Calculated properties

formula & space group & case & theory & remark & result & lab value \\
\hline
antiperovskite Sc$_3$TlC & - & (210) slab & DFT-r2SCAN & - & surface energy per unit area 1.96 J/m2 & - \\
hexagonal BaBe$_3$O$_4$ & P$\bar{6}$2c & - & r²SCAN with the gap of HSE06, with independent particles & - & extinction coefficient κ of the film at a wavelength of 248 nm 0.00; film RI at 248 nm 1.88 & - \\
antiperovskite Yb$_3$SnO & - & - & DFT-r2SCAN & - & volume per atom 21.6 Å3/atom & volume = 22.63 Å³/atom (diffraction) \\
monoclinic ErThCo & P2$_1$/m & - & DFT-r2SCAN & - & calculated density 10.19 g/cm³; total DOS at the Fermi energy 0.61 per eV per atom & - \\
Pt5B2 & C2/c & wavelength: 633, thickness: 10 & PBEsol, for the best-conducting or the mean polarisation & above a zero of ε1 at 2.36 eV that is too damped to count & lowest plasmon energy (best-conducting or mean polarization) 23.35 eV & - \\
orthorhombic Ag$_2$SnTeSe$_2$ & Cmc2$_1$ & (110) slab & r²SCAN+rVV10 & - & surface energy per unit area 0.38 J/m2 & - \\
orthorhombic CdSiAsP & I2$_1$2$_1$2$_1$ & - & DFT-r2SCAN & - & calculated density 4.55 g/cm³; energy above the lowest-energy combination of other phases 6 meV/atom; cohesive energy 3.24 eV/atom & - \\
Sc2VIr5B2 & P4/mbm & - & DFT-r2SCAN & - & shear elastic modulus 121 GPa; elastic modulus (E) 313 GPa & - \\
NaZn2GaTe4 & I-42m & temperature: 300, bands: hse06, carriers: holes, doping: 19 & perturbation theory (r²SCAN) & - & electronic contribution to the dielectric constant as entered in AMSET 7.2 & - \\
cubic Nb$_4$Co$_2$N & Fd$\bar{3}$m & - & DFT-r2SCAN & - & ω$_p$,mid/ω$_p$,max (principal values) 1; integrated solar absorptance A$_{sol}$ of an optically flat surface 41 %; visible light transmittance of a film 200 nm thick 0.00 %; plasmonic quality factor −ε$_1$/ε$_2$ at 555 nm 0.00; reflectance R at λ = 555 nm 53 %; reflectance contrast between polarisations at 555 nm 0 points & - \\
orthorhombic Dy$_2$VO$_5$ & Pnma & gap: own, wavelength: 589, thickness: 50 & r²SCAN+U with independent particles and r²SCAN+U's gap, at long wavelengths & - & long-wavelength refractive index (IPA) 2.11; Δn(ω→0) in the IPA 0.055 & - \\
orthorhombic Co$_2$Pt & Pnma & - & DFT-r2SCAN & - & formation enthalpy -0.08 eV/atom & - \\
rhombohedral YSb$_3$Te$_6$ & R3m & - & r²SCAN+rVV10 with the gap of HSE06, with independent particles & - & max. principal optical refractive index extrapolated to zero photon energy 5.29; WDD single-effective-oscillator energy E$_o$ 1.7 eV & - \\
cubic CaTiF$_6$ & Fm$\bar{3}$m & - & PBEsol, with HSE06's band energies & - & product of the hole mobility and the 3/2 power of the relative DOS effective mass 39 cm²/Vs; μ$_p$ in the basal plane of a uniaxial (tetragonal, trigonal or hexagonal) crystal 1 cm²/Vs & - \\
Ta2CrB2 & P4/mbm & - & r²SCAN, for the best-conducting or the mean polarisation & above a zero of ε1 at 0.33 eV that is too damped to count & lowest plasmon energy (best-conducting or mean polarization) 23.59 eV & - \\
orthorhombic Ba$_3$RhZn$_2$ & Pnma & - & DFT-r2SCAN & - & calculated density 5.21 g/cm³; energy above the lowest-energy combination of other phases 28 meV/atom; cohesive energy 2.69 eV/atom; total DOS at the Fermi energy 0.77 per eV per atom & - \\
orthorhombic Sr$_2$La$_2$O$_5$ & Cmce & - & DFT-HSE06 & - & theoretical lowest direct bandgap 4.95 eV; calculated density 6.20 g/cm³; energy above the lowest-energy combination of other phases 84 meV/atom & - \\
Rb2NiO2 & I4/mmm & - & r²SCAN+U & - & calculated density 3.85 g/cm³; energy above the lowest-energy combination of other phases -57 meV/atom & - \\
K2MnO4 & Pnma & - & r²SCAN+U & - & volume per atom 16.3 Å3/atom & volume = 16.65 Å³/atom (diffraction) \\
Y2ScGe2 & P4/mbm & - & DFT-r2SCAN & - & width of the spectral range with hyperbolic behavior 0.00 eV; CIELAB chroma 3; color coordinate L* 73; red–green coordinate a* 1; color coordinate b* 3; plasma energy (minimum over polarisation directions) 1.76 eV & - \\
orthorhombic Sc$_2$GaP & Cmcm & - & DFT-r2SCAN & - & magnetic moment 0.00 μB/atom & - \\
Ga2VO4 & Imma & - & r²SCAN+U+rVV10 & - & K$_0$ 204 GPa & - \\
CdZnGe2P4 & P21212 & temperature: 300 & Boltzmann equation in r²SCAN & - & Tr(κ$_L$)/3 (r2SCAN, T = 300 K) 15.0 W/mK; smallest principal value of the lattice thermal conductivity tensor at 300 K from the Boltzmann transport equation with r²SCAN 14.66 W/mK; ratio of largest to smallest principal lattice thermal conductivity at 300 K from the phonon Boltzmann equation at the r²SCAN level 1.06; average relative linewidth ⟨Γ/ω⟩ at 300 K from the r2SCAN phonon Boltzmann equation 0.68 % & - \\
orthorhombic ordered HfGe$_{0.5}$Si$_{1.5}$ & C222$_1$ & - & DFT-r2SCAN & - & calculated density 8.68 g/cm³; energy above the lowest-energy combination of other phases 112 meV/atom; cohesive energy 5.56 eV/atom; total DOS at the Fermi energy 0.29 per eV per atom & - \\
tetragonal Ta$_3$Si$_2$ & P4/mbm & - & isotropic Eliashberg theory in r²SCAN & - & isotropic Eliashberg T$_c$ 4.1 K & - \\
orthorhombic Fe$_2$CoB$_2$ & Cmmm & - & DFT-r2SCAN & - & maximum on-site magnetic moment 2.42 Bohr magnetons; μ_0M_s 1.73 T; unsigned degree of spin polarisation at E$_F$ 47 %; energy of the lowest non-ferromagnetic order relative to the ferromagnetic state 10 meV per magnetic atom & - \\
δ-TaN & Fm$\bar{3}$m & - & DFT-r2SCAN & - & volume per atom 10.6 Å3/atom & TaN (P6/mmm): volume = 11.31 Å³/atom (diffraction) \\
orthorhombic PbSn$_3$O$_8$ & Immm & - & DD-r²SCANH with spin-orbit coupling & - & theoretical band gap 2.70 eV & - \\
rhombohedral CaZrN$_2$ & R$\bar{3}$m & - & DFT-r2SCAN & - & shear elastic modulus 133 GPa; elastic modulus (E) 319 GPa & - \\
orthorhombic MgGa$_2$SnN$_4$ & Pmn2$_1$ & bands: hse06, direction: fastest, kelvin: 300, field: 300, length: 50 & ensemble Monte Carlo (on r²SCAN's valleys corrected by HSE06) & - & peak electron drift velocity 3.18 10⁷ cm/s; applied field needed to bring electrons to 90% of their highest drift velocity 120 kV/cm; threshold field E$_{th}$ for peak electron velocity 170 kV/cm; relative decrease in electron velocity between the peak-velocity field and twice that field 31 %; electron drift velocity v$_d$ at E = 300 kV/cm 2.46 10⁷ cm/s; average energy per electron in an electric field of 300 kV/cm 1.309 eV & - \\
tetragonal NdScSi & I4/mmm & - & DFT-r2SCAN & - & formation enthalpy -0.71 eV/atom & - \\
cubic K$_3$SbS$_3$ & P2$_1$3 & - & r²SCAN+rVV10 & - & theoretical band gap 3.01 eV & - \\